Calculated properties

Formula & Symmetry & Functional & Mean atomic volume [Å³/atom] & observed \\
\hline
Fe4(PO4)3(OH)3 & C2/c & r2SCAN+U & 11 & volume 10.47 Å³/atom (diffraction) \\
Sr$_{3}$Sc$_{2}$O$_{5}$Cl$_{2}$ & I4/mmm & r2SCAN+rVV10 & 16 & - \\
Ce2Co3Ga & R-3m & DFT-PBE & 16 & - \\
Fr2ThBr6 & Fm-3m & r2SCAN+rVV10 & 39 & - \\